{"compound": "cristobalite-type PNO", "space_group": "I212121", "system": "(010) in-plane biaxial strain of +2%", "method": "HSE06", "volume per atom [Å^3/atom]": 13.2}
{"compound": "AlSb", "space_group": "P42/mnm", "method": "HSE06", "volume per atom [Å^3/atom]": 30.9, "lab value": "AlSb (F-43m): volume 28.86 Å³/atom (diffraction)"}
{"compound": "Zn2TaN3", "space_group": "Cmc21", "method": "r2SCAN+D3(BJ)-ATM", "volume per atom [Å^3/atom]": 12.5}
{"compound": "AgBrCl", "space_group": "P2/m", "method": "rVV10", "volume per atom [Å^3/atom]": 26.3}
{"compound": "BiN2F5", "space_group": "Immm", "method": "r2SCAN+D3(BJ)", "volume per atom [Å^3/atom]": 17.6}
{"compound": "Bi2InSe4Cl", "space_group": "C2/m", "method": "r2SCAN", "remark": "doubtful: it relaxed to a cell whose proportions differ from the given one's by over 8%", "volume per atom [Å^3/atom]": 27.9}
{"compound": "AlPO4", "space_group": "P21", "system": "-1.2% biaxial strain in the (001) plane", "method": "PET-OMat-S (machine-learned potential)", "volume per atom [Å^3/atom]": 15.9, "lab value": "unstrained AlPO4 (P3121): volume 12.86 Å³/atom (diffraction)"}
{"compound": "PtZn2Ga", "space_group": "P63/mmc", "method": "PBEsol", "volume per atom [Å^3/atom]": 15.4}
{"compound": "TiVZn4", "space_group": "P4/mmm", "method": "HSEsol+SOC", "volume per atom [Å^3/atom]": 13.9}
{"compound": "NbSn2S2Se4", "space_group": "P3m1", "method": "rVV10", "volume per atom [Å^3/atom]": 24.6}
{"compound": "FeBiTe", "space_group": "P21/c", "method": "r2SCAN", "volume per atom [Å^3/atom]": 21.7}
{"compound": "RhPt2Ge2", "space_group": "P-3m1", "method": "PBEsol", "volume per atom [Å^3/atom]": 16.3}